{"compound": "orthorhombic Hf2IrPd", "space_group": "Cmcm, #63", "method": "PET-OMat-S (machine-learned potential)", "formation enthalpy [eV/atom]": -0.85}
{"compound": "CsCl-type VTc", "method": "PBEsol", "formation enthalpy [eV/atom]": -0.37}
{"compound": "monoclinic Sr2Pd2Bi3", "space_group": "C2/m, #12", "method": "r2SCAN+SOC", "remark": "doubtful: it includes the strain energy of another functional's geometry", "formation enthalpy [eV/atom]": -0.60}
{"compound": "monoclinic Y2Cu2O5", "space_group": "C2/m, #12", "measured": "Y2Cu2O5 (Pna21): formation enthalpy -2210 kJ/mol (powder, 298.15 K)", "method": "LDA", "remark": "doubtful: it includes the strain energy of another functional's geometry", "formation enthalpy [eV/atom]": -2.47}
{"compound": "K4AgCl5", "space_group": "I4", "method": "HSE06", "formation enthalpy [eV/atom]": -1.77}
{"compound": "monoclinic MgZn5STe2Se3", "space_group": "Pm, #6", "method": "HSE06", "formation enthalpy [eV/atom]": -0.86}
{"compound": "monoclinic HfZrTiNi4As2P2", "space_group": "Pm, #6", "method": "BEEF-vdW", "remark": "doubtful: it includes the strain energy of another functional's geometry", "formation enthalpy [eV/atom]": -0.84}
{"compound": "monoclinic CdMg4ZnO6", "space_group": "Cm, #8", "method": "PBEsol", "formation enthalpy [eV/atom]": -2.21}
{"compound": "rhombohedral V2S3 (vanadium(III) sulfide)", "space_group": "R-3c, #167", "method": "PBEsol", "formation enthalpy [eV/atom]": -1.04}
{"compound": "orthorhombic Cd6S5Se", "space_group": "C222, #21", "method": "r2SCAN+D3(BJ)-ATM", "formation enthalpy [eV/atom]": -0.83}
{"compound": "monoclinic YScTe3", "space_group": "P2_1/m, #11", "method": "HSE06", "formation enthalpy [eV/atom]": -1.55}
{"compound": "monoclinic SnGe4Si7", "space_group": "Cm, #8", "method": "WC", "remark": "doubtful: it includes the strain energy of another functional's geometry", "formation enthalpy [eV/atom]": 0.07}
{"compound": "hexagonal Ca3Ag3AsP2", "space_group": "P-6, #174", "method": "LDA", "formation enthalpy [eV/atom]": -0.86}
{"compound": "orthorhombic Ti3VRu2Si4", "space_group": "Amm2, #38", "method": "PET-OMat-S (machine-learned potential)", "formation enthalpy [eV/atom]": -0.71}
{"compound": "tetragonal Rh4NiZnIn2", "space_group": "P4/mmm, #123", "method": "PET-OMat-S (machine-learned potential)", "formation enthalpy [eV/atom]": -0.26}
{"compound": "monoclinic CrClBr2", "space_group": "C2/m, #12", "system": "free-standing 2D crystal, 1 layer", "method": "r2SCAN+rVV10", "formation enthalpy [eV/atom]": -1.33}